Formula  Space group  System  Functional  Remark  Formation energy per atom [eV/atom]  experiment
rhombohedral LaAl$_{3}$S$_{6}$  #146  -  PET-MAD-S 1.6 (machine-learned potential)  -  -1.47  -
BaSrRhGe  R3m  -  mBEEF  doubtful: it includes the strain energy of another functional's geometry  -0.58  -
Na3Ca2TaO6  Fddd  -  SevenNet-l3i5+D3(BJ) (machine-learned potential)  -  -2.63  -
rhombohedral ordered Sn$_{0.25}$Ge$_{0.75}$  #148  -  HSE06 hybrid DFT  doubtful: it includes the strain energy of another functional's geometry  0.17  -
monoclinic Hf$_{2}$TiTe$_{6}$  #12  two-dimensional (2D) nanosheet, 1L  optPBE-vdW  doubtful: it includes the strain energy of another functional's geometry  -0.69  -
Co2Ni2Ge3Si5  Cm  -  HSE06 hybrid DFT  -  -0.23  -
triclinic FeCo$_{2}$NiPd  #2  -  PET-OMat-S (machine-learned potential)  -  0.02  -
beta-disodium disulfide  #194  -  r2SCAN meta-GGA  -  -1.03  formation enthalpy = -398 kJ/mol for Na2S2 (powder, 298.15 K, experimental value quoted from the National Bureau of Standards tables)
orthorhombic ordered ScSn$_{2.5}$Ge$_{0.5}$  #38  -  PET-MAD-S 1.6 (machine-learned potential)  -  -0.25  -
MoNiCu2  P4mm  -  PET-OMat-S (machine-learned potential)  -  0.06  -
rhombohedral V$_{12}$AlGaN$_{2}$  #148  -  GGA-PBEsol  -  -0.42  -
orthorhombic Ti$_{3}$MoGa$_{2}$  #65  -  SevenNet-0 (machine-learned potential)  -  -0.48  -
monoclinic ordered MoS$_{0.5}$Te$_{1.5}$  #12  -  HSE06 hybrid DFT  doubtful: it includes the strain energy of another functional's geometry  -0.46  -
monoclinic Ag$_{3}$Hg$_{2}$In$_{3}$Te$_{4}$Se$_{4}$  #3  -  r2SCAN+D4  -  -0.36  -
orthorhombic InGa$_{3}$AlP$_{3}$As$_{2}$  #21  -  r2SCAN+D3(BJ)  doubtful: it includes the strain energy of another functional's geometry  -0.47  -
tetragonal Au$_{2}$AgAl  #123  -  PET-OMat-S (machine-learned potential)  -  -0.26  -
monoclinic Hf$_{2}$VS$_{4}$Te$_{2}$  #12  -  r2SCAN+D3(BJ)  doubtful: it includes the strain energy of another functional's geometry  -1.29  -
cubic ordered ScTe$_{0.25}$Se$_{0.75}$  #221  -  r2SCAN meta-GGA  -  -1.62  -
Sc4SbTeS3  Cm  -  r2SCAN meta-GGA  -  -1.79  -
monoclinic HfTa$_{4}$CN$_{3}$  #8  -  PET-OMAD-S (machine-learned potential)  -  -1.10  -
orthorhombic BaCu$_{2}$Se$_{2}$  #62  -  PET-OMAD-S (machine-learned potential)  -  -0.90  -
CuFeSb  R3m  -  HSE06 hybrid DFT  doubtful: it includes the strain energy of another functional's geometry  0.01  -
orthorhombic RuAlGa  #43  -  GGA-PBEsol  -  -0.58  -
tetragonal LaAu$_{2}$GaSn  #129  -  optB88-vdW  doubtful: it includes the strain energy of another functional's geometry  -0.60  -
RbSe3  P-1  -  PET-OMat-S (machine-learned potential)  -  -0.52  -
monoclinic SnSe$_{3}$  #11  -  rev-vdW-DF2  doubtful: it includes the strain energy of another functional's geometry  -0.18  -
orthorhombic Mg$_{4}$Co$_{3}$RhSi$_{2}$  #38  -  GGA-PBEsol  -  -0.34  -
orthorhombic Pb$_{4}$Si$_{4}$Ge$_{5}$C$_{3}$  #44  -  WC  doubtful: it includes the strain energy of another functional's geometry  0.53  -
monoclinic Ta$_{2}$CrFeRu$_{2}$  #12  -  GGA-PBEsol  -  -0.17  -
orthorhombic Sc$_{4}$BiTe$_{3}$  #65  -  r2SCAN meta-GGA  -  -1.19  -
monoclinic ZrSn$_{2}$S$_{5}$Se  #8  two-dimensional (2D) nanosheet, 1L  r2SCAN meta-GGA  doubtful: it includes the strain energy of another functional's geometry  -0.86  -
PtNi3Cu2Al4  P3m1  -  DFT-LDA  doubtful: it includes the strain energy of another functional's geometry  -0.42  -